1. Rb2GeS3 (C2/m, No. 12), biaxially strained by +1% in the (100) plane: PBE0@PBE calculated band gap 4.05 eV
2. WSnPtSe6 (P3m1, No. 156), at p = 0.5 GPa: rev-vdW-DF2 calculated band gap 0.00 eV
3. TiHf2Se6 (P-3m1, No. 164), biaxially strained by +2.4% in the (11-20) plane: r2SCAN+D3(BJ) (remark: doubtful: so small a gap may close between the k-points) calculated band gap 0.02 eV
4. ZnMgHg2S4 (P3m1, No. 156), P3m1 ordered phase, 40% dissimilar pairs: PBEsol calculated band gap 0.55 eV
5. AlTlPAs (R3m, No. 160), same cell size and shape as InAlPAs: r2SCAN calculated band gap 0.49 eV
6. Cd4Te3Se (P-43m, No. 215), biaxially strained by +0.5% in the (111) plane: PBE calculated band gap 0.44 eV
7. In2YN3 (Immm, No. 71): GW (G0W0@PBEsol) calculated band gap 0.67 eV
8. zinc pyroarsenate (C2/m, No. 12), biaxially strained by +1.2% in the (010) plane: PBE+D3(BJ) calculated band gap 1.76 eV
9. AlGa2B3N6 (R3, No. 146), at p = 1.5 GPa: HSE06@PBE calculated band gap 3.17 eV
10. lonsdaleite (carbon) (P63/mmc, No. 194), biaxially strained by +0.8% in the (0001) plane: GW (G0W0@PBE) calculated band gap 4.61 eV; vs observed: unstrained C (diamond, Fd-3m): band gap = 5.4 eV (298 K)
11. RhCu2Al6 (P2/m): MS2 calculated band gap 0.00 eV
12. Ti2AlN3 (P-3m1), at 8 GPa: PBE calculated band gap 0.00 eV
13. FeRuBr6, sheet, +0.8% in-plane biaxial strain: PBE calculated band gap 0.00 eV
14. Mn2Y2O7 (Fd-3m, No. 227), ferromagnetic order: HSE06 calculated band gap 2.68 eV
15. NiCo3GeSi3 (R3, No. 146), biaxially strained by -2% in the (0001) plane: revTPSS calculated band gap 0.00 eV
16. Ge2SiN4 (Cc): r2SCAN calculated band gap 3.17 eV
17. Sc5BN6 (P3m1, No. 156): HSEsol calculated band gap 2.58 eV
18. GeSi2N4 (Pm), -1% uniaxial strain along [001]: HSE06@PBE calculated band gap 4.88 eV
19. GaSiGe2 (P1, No. 1), P1 ordered phase, 50% dissimilar pairs: PBE+D3(BJ) calculated band gap 0.00 eV
20. sinoite (disilicon dinitride oxide), uniaxial [100] strain of +2%, laterally clamped: LDA calculated band gap 4.72 eV
21. TiCu (P3m1), on the lattice of AlCu: PBE calculated band gap 0.00 eV
22. MgSn5O6 (Cm), at 10 GPa: HSE06 calculated band gap 0.39 eV
23. Ge3HfTi2O9 (P4mm, No. 99): HSE06 (remark: doubtful: the step to a band edge, which was taken from another method's bands, may not hold here) calculated band gap 2.69 eV
24. copper divanadate (C2/m, No. 12): vdW-DF (remark: doubtful: it relaxed to a cell whose proportions differ from the given one's by over 8%) calculated band gap 0.00 eV; vs observed: Cu2V2O7 (C2/c): band gap = 2.22 eV (powder, diffuse reflectance)